* TiTe2 (P63/mmc): HSEsol computed energy gap 0.0 eV; vs observed: TiTe2 (P-3m1): band gap = 0 eV (metallic, no gap)